{"formula": "SrMn4O8", "sg": "C2/m, No. 12", "xc": "r²SCAN+U", "density ρ [g cm⁻³]": 3.99, "formation energy with respect to competing phases [meV per atom]": 28}
{"formula": "Ti2TaSn", "sg": "Fm-3m, No. 225", "xc": "r²SCAN", "density ρ [g cm⁻³]": 9.21, "formation energy with respect to competing phases [meV per atom]": 83, "cohesive energy E_c [eV/atom]": 5.36, "density of states at the Fermi level [per eV per atom]": 0.90}
{"formula": "Mn2Sc2O7", "sg": "Fd-3m", "case": "couplings: orders-hse06, transition: Curie, tesla: 5, scale: 0.5", "xc": "classical Monte Carlo in a field (on HSE06's hand-scaled couplings and r²SCAN+U's moments)", "remark": "with the couplings times 0.5", "maximum magnetic entropy change for a field change of 5 T [J/(kg K)]": 19.0, "maximum magnetocaloric entropy change per unit volume at 5 T [mJ/(cm³ K)]": 89}
{"formula": "Al2O3", "sg": "R-3, No. 148", "xc": "HSE", "theoretical E_gap [eV]": 7.3, "expt.": "Al2O3 (phase not stated): band gap = 8.7 eV (approximate value)"}
{"formula": "MnAl2Te4", "sg": "I-42m, No. 121", "xc": "r²SCAN+rVV10", "bulk modulus B_0 [GPa]": 35}
{"formula": "Al2CS", "sg": "R-3m, No. 166", "xc": "HSE", "theoretical E_gap [eV]": 2.3}
{"formula": "Tl2BiSbTe4", "sg": "R-3m, No. 166", "xc": "r²SCAN+rVV10", "enthalpy of formation [eV/atom]": -0.3}
{"formula": "Fe2CuGe2(011) surface", "sg": "Pmma, No. 51", "xc": "r²SCAN", "work function Φ [eV]": 4.8}
{"formula": "ScHf2N3", "sg": "P-3m1", "xc": "r²SCAN", "average volume per atom [Å^3/atom]": 12}
{"formula": "βII-Li3VO4", "xc": "r²SCAN", "density ρ [g cm⁻³]": 2.69, "cohesive energy E_c [eV/atom]": 5.15}
{"formula": "SrSiO3", "sg": "P-1", "xc": "r²SCAN", "bulk modulus B_0 [GPa]": 74, "expt.": "SrSiO3 (Pm-3m): bulk modulus = 211 GPa (diamond-anvil cell P-V data)"}
{"formula": "Ca4AsI5", "sg": "C2/m, No. 12", "xc": "HSE", "theoretical lowest direct bandgap [eV]": 2.83}
{"formula": "GaCr5Se8", "sg": "F-43m, No. 216", "xc": "r²SCAN", "bulk modulus B_0 [GPa]": 76}
{"formula": "MgHgSe2", "sg": "Pmn21, No. 31", "xc": "AMSET (on r²SCAN's bands)", "μ_e in the photovoltaic cell [cm2/V·s]": 184.4, "hole mobility in the cell [cm2/V·s]": 18.3}
{"formula": "CaCu5-type YFe5", "xc": "r²SCAN", "theoretical E_gap [eV]": 0.0}
{"formula": "α-GeTe", "sg": "R3m", "case": "(12-32) surface", "xc": "r²SCAN+rVV10", "specific surface energy [J/m^2]": 0.5}